DFT results

Crystal  Space group  Case  Theory  Remark  Result  lab value
HfNi₄Pd  F4̄3m  -  DFT-PBEsol  -  net spin moment 0.00 μB/atom  -
Hf₆Mo₁₁O₄₈Os  Cm  -  r2SCAN+rVV10  -  formation energy per atom -2.48 eV per atom  -
GeO₅Sc₂  C2/c  -  DFT-r2SCAN  -  bulk modulus K 154 GPa  -
CsCl-type CdSc  -  -  DFT-r2SCAN  -  bulk modulus K 74 GPa  -
Na2ZnSe2  Ibam  -  DFT-HSE06  -  calculated smallest direct gap 2.88 eV  band gap 2.9 eV (powder, diffuse reflectance)
Zr2SnN  P63/mmc  neutral N vacancy, N-rich  DFT-r2SCAN  -  formation energy E_f 3.75 eV  -
tetragonal LaO₄V  -  -  DFT-r2SCAN  -  calculated smallest direct gap 3.47 eV  -
AgGeNaO₃(001) surface  P2₁2₁2₁  -  DFT-r2SCAN  -  surface energy 0.60 J m⁻²  -
C₂Ta₃  R3̄m  -  DFT-r2SCAN  -  mean atomic volume 12.7 Å3/atom  -
Au₃BaBi₃(112̄0) surface  P6₃/m  -  DFT-r2SCAN  -  surface energy 0.46 J m⁻²  -
cubic perovskite BaNpO₃  -  -  r2SCAN+rVV10  -  density 8.13 g/cm^3; energy relative to the most stable decomposition products 46 meV/atom; E_coh 6.55 eV per atom  -
Ge₂Ru₂Sr  I4/mmm  -  DFT-r2SCAN  -  formation energy per atom -0.55 eV per atom  -
AuCs₂Pd₂  R3̄m  -  DFT-r2SCAN  the magnetic order is undecided  maximum local moment m_max 0.01 μB; saturation magnetisation μ_0M_s 0.01 T; spin polarization ratio at the Fermi energy (absolute value) 9 %  -
CoFe₆Si  P4/mmm  helium interstitial defect  DFT-r2SCAN  -  binding energy of a single interstitial He atom -4.91 eV; effective volume of one added helium atom 9.9 Å^3; change in total cell magnetisation on addition of one helium atom 0.70 μB  -
FeGeSc(112̄1) surface  P6̄2m  -  PET-MAD, on structures that it relaxed and DFT didn't  on the FeGe side of (11−21), with the saddle 0.10 eV below the gas  activation energy for dissociative chemisorption of CH₄(g) (ML potential energies and geometries) 0.00 eV  -
SrPd2In  P63/mmc  (0001) surface  DFT-r2SCAN  -  surface energy 0.81 J m⁻²  -
TlGa15Ge8S8  C2  -  r2SCANh  -  net spin moment 0.00 μB/atom  -
GaNb₈O₄₈Sb₇Ti₈(112̄) surface  P1  -  DFT-r2SCAN  -  surface energy 0.89 J m⁻²  -
monoclinic BiO₃Sc  -  -  DFT-r2SCAN  -  density 7.29 g/cm^3; energy relative to the most stable decomposition products 25 meV/atom; E_coh 5.49 eV per atom  -
S₃ScTlZn  Cmcm  -  r2SCAN+rVV10  -  density 5.15 g/cm^3; E_coh 4.26 eV per atom  -
CMo₂Si₂Th  P4/mmm  -  DFT-r2SCAN  -  density 8.51 g/cm^3; energy relative to the most stable decomposition products -49 meV/atom; E_coh 6.24 eV per atom; electronic DOS g(EF) 0.41 per eV per atom  -
calcite-type TiBO3  R-3c  (10-17) surface  DFT-r2SCAN  may be polar  surface energy 1.27 J m⁻²  -
Ag₂BGaSe₄(101) surface  I4̄  -  DD-RSH-CAM, as a correction to r2SCAN+rVV10  from the mean of two faces 0.4 eV apart  DD-RSH-CAM electron affinity 3.73 eV; DD-RSH-CAM ionization potential of the most stable surface 6.08 eV  -
anatase TiO2  I41/amd  -  DFT-HSE06  -  calculated energy band gap 3.62 eV  band gap 3.21 eV (anatase, powder, UV-vis diffuse reflectance)